We ran r2SCAN+D4 on ZnAl2O4 spinel [Fd-3m] and found that its a-axis length is 8.058 angstrom. In experiments on it, a = 8.08 Å (spinel). When Heusler Co2FeGe is calculated with DFT-PBEsol, the magnetic moment per atom is 1.35 Bohr magnetons per atom. Experimentally, it has a saturation moment per atom of 1.42 μB (polycrystal, saturation magnetisation at 5 K). When alpha-CsCl is calculated with r2SCANh, the bulk modulus is 18 GPa. In the lab, CsCl (Pm-3m) shows a bulk modulus of 18.2 GPa (isothermal, zero pressure). When dolerophanite (Cu2O(SO4)) is calculated with LAK, the V/N is 12.2 Å3/atom. Experimentally, it has a volume of 11.94 Å³/atom (diffraction). We ran PBE+D3 on orthorhombic LaGaO3 [Pnma] and found that its ε_∞ is 5.03. When LiCrGe2O6 pyroxene is calculated with DFT-PBEsol, the computed lowest direct bandgap is 1.72 eV. We ran revTPSS on rock-salt ScN [Fm-3m] and found that its V/N is 11.4 Å3/atom. When it is measured, the volume is 10.94 Å³/atom (diffraction). When Nb [Im-3m, #229] is calculated with rev-vdW-DF2, the longitudinal sound velocity is 4.91 km/s, the shear-wave speed is 1.66 km/s and the T_Debye is 206 K. As measured, it has a longitudinal speed of sound of 4.92 km/s (polycrystal, 293 K), a transverse speed of sound of 2.1 km/s (polycrystal, 293 K) and a Debye temperature of 275 K (bcc, calorimetric, approximate).